Calculated properties

DFT-HSE06 run on Ag5Al2 [I4/mmm], (110) surface, 8.7 Å film (remark: doubtful: it includes the strain energy of another functional's geometry) finished: surface energy γ = 0.90 J/m^2
optPBE-vdW run on BaPd3Ga2 [P6/mmm], neutral V(Ba) center, vs. pure elements, 36 atoms/cell (remark: doubtful: it includes the strain energy of another functional's geometry) finished: ΔE_f = 1.98 eV
DFT-HSE06 run on NbRh2Cu [P4/mmm], Pd substituting for Cu, 1 in 8 finished: substitution energy = -0.46 eV
r2SCAN+SOC run on Ti3MoC3N(11-20) slab [R3m], 6.0 Å thick film finished: N(E) within ~0.2 eV of E_F = 0.503 states/eV per atom
DFT-r2SCAN run on GaAl3PSb3 [R3m], (11-20) surface, 8.5 Å film finished: mean nearest-neighbour (NN) spacing = 2.537 Å, extent of the slab's atomic coordinates along the surface normal = 7.177 Å, smallest interatomic separation = 2.321 Å
optB88-vdW run on BaAl2Sn2 [P4/nmm], neutral V(Ba) center, cell size N_atoms = 30 finished: N(E) within ~0.4 eV of E_F = 0.345 states/eV per atom
DFT-PBEsol run on Sc2RuGeSi [C2/m] finished: bulk modulus = 126 GPa
HSE12s run on Ba3MgY3Se8 [R-3m], Br(Se) center (6-fold site), 1 out of 16 finished: N(E) within ~0.4 eV of E_F = 0.228 states/eV per atom
WC run on La4CoPd [P2/m] (remark: doubtful: it includes the strain energy of another functional's geometry) finished: mixing enthalpy with respect to R-3m La2Pd and R-3m La2Co = -13.70 meV per atom
DFT-PBEsol run on MgNi2P2 [I4/mmm] finished: cell volume per atom = 13.0 Å^3/atom
DFT-HSE06 run on chalcopyrite CuBS2, Nb(Cu) center, 1 out of 10 finished: computed widest gap in the density of states around E_F = 1.430 eV, computed gap between the highest occupied and lowest unoccupied levels = 0.789 eV; vs experiment: undoped CuBS2 (I-42d): band gap = 3.61 eV (powder, UV-Vis diffuse reflectance)
HSE06+D3(BJ) run on NbTi2SnS8 [C2], In(Ti) center (site 1 of 2), 1 out of 8 finished: N(E) within ~0.4 eV of E_F = 0.185 states/eV per atom